First-principles data

DFT-HSE06 run on Cs2UO4 (cesium uranate) [I4/mmm] finished: atomic volume = 20.8 Å³ per atom
RS-DDH run on C24H18NPS [P-1], pressure: 1 GPa finished: calculated smallest direct gap = 4.742 eV
DFT-r2SCAN run on Pd5CuCd4 [P4/mmm], uniaxial [110] strain of +1.5% finished: average strain perpendicular to the loading direction = -0.502 %
HSE06+D3 run on ZrS3 (zirconium trisulfide) [Cmcm] finished: calculated smallest direct gap = 1.874 eV, direction-averaged hole mass m_h (harmonic mean) = 0.859 m_e; vs measured: ZrS3 (P21/m): hole mass = 0.87 m_e (along b, nano-ARPES); ZrS3 (ZrSe3 type, P21/m): smallest direct gap = 2.57 eV (single crystal, E perpendicular to b, optical absorption)
DFT-PBEsol run on SbSc3S4Te2 [Cm] (remark: doubtful) finished: direction-averaged hole mass m_h (harmonic mean) = 0.849 m_e
rev-vdW-DF2 run on Sb2O3 (antimony trioxide) [P21/m], pressure: 2 GPa (remark: doubtful) finished: electron effective mass m* = 0.65 m_e
PET-OMat-S (machine-learned potential) run on Au2CdGeS3Se [Cm] finished: enthalpy of formation = -0.23 eV atom⁻¹
CHGNet 0.3.0 (machine-learned potential) run on Pb2Zn2S3Te [Amm2], at 3 GPa (remark: doubtful: it relaxed to a cell whose proportions differ from the given one's by over 8%) finished: atomic volume = 26.0 Å³ per atom
PET-OMat-S (machine-learned potential) run on MoTiSiC3 [P3m1] finished: enthalpy of formation = 0.11 eV atom⁻¹
SevenNet-l3i5 (machine-learned potential) run on Y3TiCo8 [R3m] finished: atomic volume = 14.4 Å³ per atom
SCAN run on Pb4AsSbBr2 [P2/m] finished: calculated bandgap = 0.00 eV
WC run on CoPt3GeSi3 [Pm], -1.6% biaxial strain in the (010) plane finished: DOS near E_F (about ±0.2 eV) = 0.282 states/eV per atom
HSE06+D3 run on As2Se3 [C2/m], -1% uniaxial strain along [010] finished: largest Se–ligand distance in the first coordination shell = 2.866 Å, average strain perpendicular to the loading direction = 0.359 %
DFT-r2SCAN run on Ca2PdAu3Cd2 [P3m1] finished: density = 9.618 g/cm³, mean nearest-neighbor separation = 2.870 Å, unit cell dimension a = 4.695 Å, unit-cell edge length c = 9.065 Å, average of the 6 shortest interatomic distances from the Cd site = 2.832 Å
WC run on RbNaIrF6 [P312] finished: magnetic moment = 0.11 Bohr magnetons per atom
DFT-r2SCAN run on Na2UO4 (sodium monouranate) [Cmmm] finished: calculated bandgap = 2.28 eV